CHGNet 0.3.0 (machine-learned potential) gives 4H-zinc monosulfide (No. 186) (under an applied pressure of 2.5 GPa) a cell volume per atom of 19.6 Å3/atom. As measured, ZnS (4-layer polytype, P63mc) at ambient pressure has a volume of 19.81 Å³/atom (diffraction).
PET-OMat-S (machine-learned potential) gives InGa4PSb4 (R3m) (remark: without LO-TO splitting) an ω_max(Γ) of 297 cm-1.
HSE06 predicts that Lu2SiSe (No. 123) has a density of electronic states g(E) within roughly 0.2 eV on either side of the Fermi level of 0.146 states/eV per atom.
r2SCAN predicts that CsRbHfBr4I2 (No. 8) (remark: doubtful) has an electron effective mass m* of 1.43 m₀.
HSE06 predicts that HfPtZn2 (No. 216) has an elastic constant C44 of 67.78 GPa and a Poisson's ratio ν_H in the Hill approximation of 0.402.
r2SCAN gives Ti2CN4 (No. 164) (remark: without LO-TO splitting) an ω_max(Γ) of 2101 cm-1.
r2SCAN predicts that BaCdGa3 (No. 119) has a softest optical mode frequency at q = 0 (negative if unstable) of 61.55 cm-1.
rSCAN gives MgCu2SnSe4 (No. 82) (sheared by +3% between the [110] and [001] axes) a computed band-gap energy of 0.22 eV.
r2SCAN gives Ba2Ca3Ge (No. 166) (remark: without LO-TO splitting) an ω_max(Γ) of 216 cm-1.
HISS predicts that ordered Mo0.25W0.75O3 (No. 1) has a cell volume per atom of 13.5 Å3/atom.
r2SCAN+D3(BJ)-ATM gives Zn3IrAu2 (No. 123) a cell volume per atom of 14.8 Å3/atom.
HSE06 predicts that ordered Zr0.5Hf0.5Ru (No. 123) has a softest optical mode frequency at q = 0 (negative if unstable) of 102.8 cm-1.
PET-MAD-S 1.6 (machine-learned potential) predicts that HfThF8 (No. 119) has a softest optical mode frequency at q = 0 (negative if unstable) of 56.03 cm-1.
PBEsol gives La2CuAl3 (No. 156) a theoretical density of 5.105 g cm⁻³, an average nearest-neighbor distance of 2.795 Å, a length of lattice vector a of 4.540 Å, a length of lattice vector c of 7.696 Å and a La-site bond length averaged over the 14 nearest neighbours of 3.340 Å.
r2SCAN gives Nb11Os (No. 71) (under an applied pressure of 12 GPa) a softest optical mode frequency at q = 0 (negative if unstable) of 121.8 cm-1.
HSE06 predicts that Be2SiGeP3Sb (No. 1) has an average distance d_avg from Si to the 4 nearest atoms of 2.338 Å.